First-principles data

With r2SCAN, we obtain for Ba4CuZn (P4/mmm) a lattice constant a of 4.072 Å, a lattice constant c of 15.29 Å, a density of 4.443 g/cm³, a mean distance to the nearest neighbour of 3.443 Å and a shortest distance between two atoms of 3.418 Å.
With r2SCAN, we obtain for the point defect Si$_{\mathrm{As}}$ (site 6 of 6) in In$_{2}$Ga$_{2}$PAs$_{3}$ (No. 6) (1 out of 12) a lattice constant a of 7.220 Å, a lattice constant b of 4.058 Å, a lattice constant c of 13.71 Å, a mean distance from the doped site to its 4 nearest neighbours of 2.495 Å and a change in volume per atom of -0.260 %.
With PBEsol, we obtain for Ba$_{3}$In$_{2}$O$_{5}$Se (No. 123) a lattice constant a of 4.209 Å and a lattice constant c of 11.50 Å.
Calculations on the point defect La$_{\mathrm{Ba}}$ (12-fold site) in Ba$_{4}$As (No. 166) (1 out of 28) with r2SCAN yield a lattice constant a of 9.256 Å, a lattice constant c of 11.33 Å, a mean distance from the doped site to its 12 nearest neighbours of 4.520 Å and a change in volume per atom of -0.970 %.
Calculations on HfZrCTe (No. 164) with r2SCAN yield a lattice constant a of 3.541 Å and a lattice constant c of 13.18 Å.
Calculations on ZnCN2 (I-42d) with HSE06 yield a lattice constant a of 8.957 Å, a lattice constant c of 5.378 Å, a density of 3.245 g/cm³, a mean distance to the nearest neighbour of 1.416 Å and a mean distance from Zn to its 4 nearest neighbours of 2.022 Å. In the lab, it shows a = 8.805, c = 5.433 Å (single crystal, 293 K, single-crystal X-ray diffraction).
Calculations on CsTlIn$_{2}$I$_{4}$ (No. 10) with PBEsol yield a lattice constant a of 8.634 Å, a lattice constant b of 4.963 Å and a lattice constant c of 8.643 Å.
With r2SCAN, we obtain for a sheet of ZrSeTe a lattice constant a of 3.921 Å and a height between the outermost atoms of 3.301 Å.
Calculations on Sn$_{3}$Si$_{3}$C$_{4}$Ge$_{2}$ (No. 8) with r2SCAN yield a lattice constant a of 6.188 Å, a lattice constant b of 10.70 Å, a lattice constant c of 6.309 Å, a density of 5.314 g/cm³, a mean distance to the nearest neighbour of 2.057 Å and a β of the conventional cell of 108.6 °.
Calculations on Ge substituting for Si (site 3 of 3) in Ti13Si3 (Pmm2) (1 in 6) with r2SCAN yield a lattice constant a of 4.542 Å, a lattice constant b of 5.813 Å, a lattice constant c of 9.679 Å, a mean distance from the doped site to its 12 nearest neighbours of 2.834 Å and a change in volume per atom of 0.405 %.
Calculations on Pt3SeS5 (Cm) with HSE06+D3 yield a lattice constant a of 18.50 Å, a lattice constant b of 3.559 Å, a lattice constant c of 5.189 Å, a density of 8.014 g/cm³, a mean distance to the nearest neighbour of 2.380 Å and a β of the conventional cell of 90.07 °.
Calculations on the point defect Ag$_{\mathrm{Mg}}$ in Mg$_{2}$Sc$_{2}$Au$_{3}$Zn (No. 115) (1 out of 8) with r2SCAN yield a lattice constant a of 4.682 Å, a lattice constant c of 6.608 Å, a mean distance from the doped site to its 8 nearest neighbours of 2.911 Å and a change in volume per atom of -0.270 %.
With r2SCAN, we obtain for RbMnVCl6 (P312) a lattice constant a of 6.391 Å, a lattice constant c of 7.367 Å, a density of 2.575 g/cm³, a mean distance to the nearest neighbour of 2.509 Å and a shortest distance between two atoms of 2.397 Å.
With r2SCAN, we obtain for Nb$_{4}$ZnAlC$_{2}$ (No. 187) a lattice constant a of 3.129 Å and a lattice constant c of 13.76 Å.
Calculations on In6NPSb4 (Pmm2) with r2SCAN yield a lattice constant a of 4.366 Å, a lattice constant b of 13.24 Å and a lattice constant c of 6.114 Å.
With r2SCAN, we obtain for RuCuAl$_{4}$ (No. 123) a lattice constant a of 4.113 Å and a lattice constant c of 5.777 Å.
With r2SCAN, we obtain for Ti substituting for Zr in HfZrB4 (P6/mmm) (1 in 4) a lattice constant a of 3.134 Å, a lattice constant c of 6.972 Å, a mean distance from the doped site to its 12 nearest neighbours of 2.502 Å and a change in volume per atom of -1.923 %.
Calculations on Fe$_{2}$Hf$_{3}$Si$_{4}$ (No. 12) with r2SCAN yield a lattice constant a of 9.733 Å, a lattice constant b of 3.902 Å, a lattice constant c of 7.446 Å, a density of 9.415 g/cm³, a mean distance to the nearest neighbour of 2.395 Å and a β of the conventional cell of 108.7 °.
Calculations on the point defect Hf$_{\mathrm{Nb}}$ in KSrNb$_{2}$O$_{6}$F (No. 71) (1 out of 8) with r2SCAN yield a lattice constant a of 3.869 Å, a lattice constant b of 7.700 Å, a lattice constant c of 22.58 Å, a mean distance from the doped site to its 5 nearest neighbours of 2.028 Å and a change in volume per atom of 1.188 %.
Calculations on the point defect Cu$_{\mathrm{Zn}}$ in ZnTa$_{2}$N$_{4}$ (No. 141) (1 out of 4) with r2SCAN yield a lattice constant a of 6.165 Å, a lattice constant c of 8.730 Å, a mean distance from the doped site to its 4 nearest neighbours of 2.047 Å and a change in volume per atom of -0.209 %.
Calculations on MnFeNiGa (No. 216) with r2SCAN yield a lattice constant a of 5.718 Å. Experimentally, it has a = 5.799 Å (powder X-ray diffraction).
Calculations on V substituting for Mn in MnFePtNi5 (Pmmm) (1 in 4) with r2SCAN yield a lattice constant a of 3.590 Å, a lattice constant b of 5.103 Å, a lattice constant c of 5.120 Å, a mean distance from the doped site to its 12 nearest neighbours of 2.538 Å and a change in volume per atom of -0.113 %.
With r2SCAN, we obtain for the point defect W$_{\mathrm{Al}}$ (site 2 of 2) in D022 vanadium trialuminide (No. 139) (6.67% W substitution) a lattice constant a of 3.787 Å, a lattice constant c of 8.153 Å, a mean distance from the doped site to its 12 nearest neighbours of 2.719 Å and a change in volume per atom of 1.194 %.
With PBEsol, we obtain for Y$_{5}$Pt$_{2}$Ag (No. 69) a lattice constant a of 10.93 Å, a lattice constant b of 10.95 Å and a lattice constant c of 13.06 Å.
Calculations on In substituting for Cd (site 1 of 5) in Cd5ZnSe6 (P1) (1 in 10) with r2SCAN yield a lattice constant a of 4.287 Å, a lattice constant b of 7.016 Å, a lattice constant c of 11.45 Å, a mean distance from the doped site to its 4 nearest neighbours of 2.717 Å and a change in volume per atom of 1.551 %.
Calculations on Al substituting for Zn (site 5 of 8) in Zn8SeTe7 (P3m1) (1 in 24) with r2SCAN yield a lattice constant a of 4.296 Å, a lattice constant c of 28.06 Å and a change in volume per atom of 0.684 %.
With r2SCAN+rVV10, we obtain for 1T-niobium(IV) selenide a lattice constant a of 3.489 Å and a lattice constant c of 6.280 Å. In experiments on NbSe2 (P-3m1), a = 3.53, c = 6.29 Å (1T).
With r2SCAN, we obtain for Hf$_{3}$Ru$_{4}$Al (No. 166) a lattice constant a of 4.492 Å and a lattice constant c of 21.96 Å.
Calculations on Fe$_{6}$CSi$_{2}$ (No. 189) with r2SCAN yield a lattice constant a of 6.130 Å and a lattice constant c of 2.893 Å.
With r2SCAN, we obtain for the point defect Au$_{\mathrm{Si}}$ (site 1 of 2) in beta-B$_{3}$Si (1 out of 16) a lattice constant a of 8.396 Å, a lattice constant b of 12.68 Å, a lattice constant c of 6.166 Å, a mean distance from the doped site to its 2 nearest neighbours of 2.139 Å and a change in volume per atom of 0.706 %.
Calculations on lanthanum monosilicide (LaSi) (No. 63) with r2SCAN yield a lattice constant a of 4.611 Å, a lattice constant b of 13.44 Å, a lattice constant c of 6.657 Å, a density of 5.380 g/cm³, a mean distance to the nearest neighbour of 2.822 Å and a mean distance from La to its 6 nearest neighbours of 3.190 Å. In experiments on LaSi (Cmcm), a = 4.562, b = 13.48, c = 6.626 Å (on the paper's own axes). In experiments on LaSi (orthorhombic, Pnma), the density is 5.386 g/cm³ (X-ray density).
With r2SCAN, we obtain for beryllium telluride (BeTe) (No. 136) a lattice constant a of 6.883 Å and a lattice constant c of 4.012 Å.